First-principles data

With HSE06 hybrid DFT, we obtain for AlAgMo₂O₈ in P-3m1 an electron band mass of 1.79 mₑ.
With DFT (PBEsol), we obtain for CoCu6 in Fmmm (remark: without LO-TO splitting) a highest-frequency Γ mode without LO–TO splitting of 274 cm⁻¹.
Calculations on CsInZnSe₂ in Cmme with MACE-MPA-0 (machine-learned potential) (remark: without LO-TO splitting) yield a highest-frequency Γ mode without LO–TO splitting of 198 cm⁻¹.
Calculations on InGaP₂ in P3m1 (+1.5% (0001) biaxial strain, out-of-plane dimension fixed) with HSE06 hybrid DFT yield a calculated direct band gap of 1.292 eV. In the lab, unstrained InGaP2 (alloy, F-43m) shows a band gap of 1.9 eV (295 K).
With MACE-MPA-0 (machine-learned potential), we obtain for Ni7Hg in Fm-3m a modulus of rigidity (Hill average) of 79.64 GPa, a VRH-averaged elastic modulus E of 207.8 GPa, an elastic stiffness constant C11 of 241.7 GPa, an elastic stiffness constant C12 of 144.9 GPa, an elastic stiffness constant C44 of 111.2 GPa and a νH of 0.304.
Calculations on tetragonal yttrium disilicide (biaxial ε∥ = -0.5%, (110) plane) with r2SCAN+rVV10 yield a calculated Eg of 0.00 eV. As measured, unstrained YSi2 (phase not stated) has a band gap of 0 eV (metallic, no gap).
With HSE06 hybrid DFT, we obtain for SrP6 in Fddd a calculated Eg of 0.00 eV.
Calculations on MgSr in Pm-3m with MS-B86bl yield an average DOS within approximately ±0.2 eV of the Fermi level of 0.924 states/eV per atom and an average Fermi velocity of 5.141 10⁵ m/s.